Calculated properties

Q: What does vdW-DF-cx give for ferroelectric LiTaO3 in R3c (+4.5% biaxial strain in the (0001) plane, other dimensions held)?
A: The calculated Eg (direct) is 3.393 eV.
In the lab, unstrained LiTaO3 (R3c) shows a smallest direct gap of 4.9 eV (298 K).

Q: What does r2SCAN meta-GGA give for M-fergusonite lutetium niobate (+1% (001) biaxial strain)?
A: The calculated Eg (direct) is 4.193 eV.

Task: estimate the HSE06 hybrid DFT result for Na2Li2CaP2 in R-3m.
Answer: calculated Eg (direct) 2.036 eV, G_VRH 30.58 GPa, E_VRH 72.81 GPa, elastic stiffness c11 93.75 GPa, elastic stiffness c12 21.01 GPa and elastic stiffness c13 19.67 GPa

Q: What does DD-PBE0 give for Ga2 In1 N4 Sc1 in P3m1?
A: The calculated Eg (direct) is 2.301 eV.

Q: What does evGW0@PBEsol give for Na2CaCd2Te4 in C2/m?
A: The calculated Eg (direct) is 2.061 eV.

Task: estimate the HISS result for Ge1 Mo1 Si1 in P3_212 (+1.5% (0001) biaxial strain, out-of-plane dimension fixed).
Answer: calculated Eg (direct) 1.082 eV, E(ε) − E(0) 9.342 meV/atom and average in-plane stress (tensile positive) 6.955 GPa

Q: What does B1WC give for HfTi3Ge2C6 in P3m1?
A: The calculated Eg (direct) is 1.762 eV.

Task: estimate the GAM result for 1T-tin diselenide in P-3m1.
Answer: calculated Eg (direct) 1.205 eV
When it is measured, the smallest direct gap is 1.62 eV (optical measurement).